DFT results

## ZnCdSn2O6 in Cm
PBE0@PBE results
calculated band gap E$_g$: 3.3 eV

## Al$_4$GaInN$_6$ in Cm, no. 8, +1.6% biaxial strain parallel to (100), zero out-of-plane strain
DFT (PBEsol) results
calculated band gap E$_g$: 2.3 eV

## Ga$_5$In$_3$Te$_3$Se$_5$ in P3m1, no. 156
HSEsol results
calculated band gap E$_g$: 0.5 eV

## SrTl in Pm-3m
DFT-LDA results
calculated band gap E$_g$: 0.0 eV

## Al2PAs in R3m, +1.5% uniaxial strain along [11-20]
GW (G₀W₀@PBE) results
calculated band gap E$_g$: 2.0 eV

## CrVSe4 in Imma, at 1 GPa
HSE06 hybrid DFT results
calculated band gap E$_g$: 0.0 eV

## HgCd$_3$Te$_4$ in Pm, no. 6, uniaxial [010] strain of +1.5%
HSE06@PBE results
calculated band gap E$_g$: 0.8 eV
measured: Cd0.75Hg0.25Te (alloy, F-43m): optical gap 1.15 eV (film, electrodeposited as x = 0.72, annealed at 300 C with Hg loss, optical absorption)

## silver fluoride in Pm-3m, no. 221, -1% (001) biaxial strain
DFT-LDA results
calculated band gap E$_g$: 0.0 eV
measured: unstrained AgF (rocksalt, Fm-3m): band gap 2.8 eV (indirect)

## ZrHfPbBaO$_6$ in Pmmm, no. 47, uniaxial [010] strain of +2%
HSE06@PBE results
calculated band gap E$_g$: 4.6 eV

## AlBiScLaO$_6$ in R3, no. 146, [11-20]–[1-100] shear strain: +5.4%
DFT (PBEsol) results
calculated band gap E$_g$: 2.3 eV

## Co$_2$RhIr in R-3m, no. 166
DFT-LDA results
calculated band gap E$_g$: 0.0 eV

## chromium sulfide bromide in Pmmn, no. 59
HSEsol results
calculated band gap E$_g$: 1.7 eV
measured: optical gap 1.34 eV (295 K, exciton resonance from polarised reflectance)